Calculated properties

SnMg2SiN4 (#40) was studied in PBEsol, where its electron effective mass equals 0.21 m_e.
half-Heusler NiLuSb (#216) (+3.6% equibiaxial strain in (111), other strain components zero) was studied in PBEsol (remark: without LO-TO splitting), where its highest-frequency Γ mode without LO–TO splitting equals 184 cm^-1.
Within PBE, Fe2ScLiO4 (#123) (under 8 GPa pressure) is found to have a density of states within about 0.2 eV of the Fermi energy of 0.443 states/eV per atom, a spin polarisation near the Fermi level of -58.46 % and a highest spin moment of any atom of 2.423 μ_B.
Ti2HfPb3O9 (#25) was studied in PBEsol, where its volume equals 13 Å3/atom.
Al2ScYP4 (#166) was studied in PBEsol, where its volume equals 18 Å3/atom.
Within PBE, Cr2Nb3N5 (#12) is found to have a unit cell dimension a of 9.587 angstrom, a cell length b of 4.311 angstrom, a c of 6.816 angstrom, a volumetric mass density of 7.442 g cm⁻³, a mean nearest-neighbour distance of 2.102 angstrom and a lattice parameter β (conventional cell) of 134.2 degrees.
spinel In2FeS4 (spin-polarized, FM) was studied in HSE03, where its highest spin moment of any atom equals 3.388 μ_B.
Within PBE, Sn2CuAu (#164) (-2.4% [0001] uniaxial strain) is found to have a volume of 21 Å3/atom.
Within PBEsol, Ni2Co5SiGe3 (#187) (under 9 GPa pressure) is found to have a volume of 11 Å3/atom.
Within MACE-MPA-0 (machine-learned potential), LaN (#225) (in the PrN lattice) is found to have a bulk elastic modulus of 158 GPa. As measured, LaN (Fm-3m) has a bulk modulus of 135.5 GPa (powder, high-pressure XRD).
Within MACE-MPA-0 (machine-learned potential), CaPbSn2O6 (Pmm2) (remark: without LO-TO splitting) is found to have a highest-frequency Γ mode without LO–TO splitting of 716 cm^-1.
Sn2S3Se (#8) (biaxially strained by -1.5% in the (100) plane) was studied in PBE+D3(BJ), where its lowest optical-branch frequency at the BZ center (negative for an imaginary mode) equals 64.69 cm^-1.